We ran PET-OMAD-S (machine-learned potential) on scheelite-type ZrGeO<sub>4</sub> and found that its cell volume per atom is 10 Å³ per atom. Measurements on it find a volume of 10.41 Å³/atom (diffraction). When orthorhombic Ni1 Pt1 Si2(010) surface (Pmc2<sub>1</sub>, No. 26) (thickness t = 11.5 Å) is calculated with LDA, the electronic density of states near the Fermi level (within about 0.2 eV) is 0.486 states/eV per atom. When trigonal Ge1 Mg1 N2(11-20) surface (P3m1, No. 156) (thickness t = 9.6 Å) is calculated with PBE, the ionization potential is 4.8 eV. We ran HSE06 on cubic Al1 N1 (F-43m, No. 216) and found that its calculated electronic band gap is 4.6 eV. In experiments on it, the band gap is 5.4 eV (zincblende, 298 K). We ran r2SCAN on tetragonal Cu1 Ti2(001) surface (I4/mmm, No. 139) (thickness t = 15.9 Å) and found that its mean distance to the closest neighbouring atom is 2.676 Å, its slab thickness between the outermost nuclei is 13.96 Å and its shortest interatomic distance is 2.663 Å. When the (11-20) surface of Hg3Zn2Se2Te3 (R3m) (4.5 Å film) is calculated with LDA, the E<sub>vac</sub> − E<sub>CBM</sub> is 3.7 eV. We ran PBEsol on a slab cut parallel to the (100) plane of As1 P1 Ta1 (approximately 12 Å thick, indexed in the ordered unit cell, with Sb on the outermost As sites) and found that its calculated electronic band gap is 0.0 eV. When N<sub>C</sub><sup>0</sup> in cubic C1 Hf4 N3 (Pm-3m, No. 221) (32-atom supercell, referenced to the pure elements) is calculated with PBEsol, the formation energy is -1.7 eV. We ran PW91 on cubic HgTe (F-43m, No. 216) and found that its calculated electronic band gap is 0.0 eV. Measurements on HgTe (F-43m) find a band gap of 0.0 eV (zincblende, 298 K, zero-gap, direct). When ZrCl4 (P2/c) is calculated with PBE+D3(BJ), the calculated electronic band gap is 3.6 eV. We ran PBE on hexagonal N6 Nb5 Ta1 (P-62m, No. 189) and found that its cell volume per atom is 11 Å³ per atom. When monoclinic Ge3 Si1 Sn2 (Cm, No. 8) is calculated with r2SCAN, the cell volume per atom is 26 Å³ per atom.